Benchmark for YbRhIn5 (P4/mmm)

### Lattice constant a
| source | value | notes |
|---|---|---|
| r2SCAN | 4.617 Å | calculated |
| expt. | 4.595 Å | diffraction |
| expt. | 4.604 Å | single crystal, single-crystal X-ray diffraction |

### Lattice constant c
| source | value | notes |
|---|---|---|
| r2SCAN | 7.452 Å | calculated |
| expt. | 7.442 Å | diffraction |
| expt. | 7.447 Å | single crystal, single-crystal X-ray diffraction |

### Volume
| source | value | notes |
|---|---|---|
| r2SCAN | 22.73 Å³/atom | calculated |
| expt. | 22.45 Å³/atom | diffraction |